Calculated properties

With SevenNet-0+D3(BJ) (machine-learned potential), we obtain for ordered LiGa0.5Al0.5O2 (#20) ((001) plane strained biaxially by +1%) an energy relative to the unstrained cell of 0.861 meV/atom and a mean in-plane stress, positive in tension of 1.278 GPa.

Calculations on KLaSn2O6 (potassium lanthanum tin oxide) (#123) (-2% [001] uniaxial strain) with PBEsol yield a lattice constant a of 4.070 Å, a lattice constant c of 8.021 Å, a density of 6.391 g/cm³, a mean distance to the nearest neighbour of 2.175 Å, a shortest distance from Sn to its first shell of neighbours of 1.980 Å and a longest distance from Sn to its first shell of neighbours of 2.057 Å.

When SiC (P63mc) is measured, the band gap is 3.2 eV (2H). Calculations on 2H-SiC (P63mc) with SCAN yield a computed band gap of 2.7 eV.

Calculations on NiSnSe (nickel tin selenide) (#198) with MACE-MPA-0 (machine-learned potential) yield a formation energy of -0.3 eV per atom.

Experimentally, BiTe (P-3m1) has a highest zone-centre phonon of 128 cm⁻¹ (film, Raman at room temperature). Calculations on BiTe (bismuth telluride) (#225) ((110) plane strained biaxially by +0.5%) with GFN1-xTB (tight binding) (remark: without LO-TO splitting) yield a highest zone-center phonon frequency of 159 cm⁻¹.

Calculations on Y3Si2Br (#164) with PBE (remark: doubtful: it includes the strain energy of another functional's geometry) yield a formation energy of -1.0 eV per atom.

Calculations on InSb3Se6 (#160) with vdW-DF-C09 yield a volume of 27 Å³ per atom.

Calculations on Ag3Cu3Sn2 (Amm2) (+0.8% biaxial strain in the (001) plane) with PBEsol yield a computed band gap of 0.0 eV.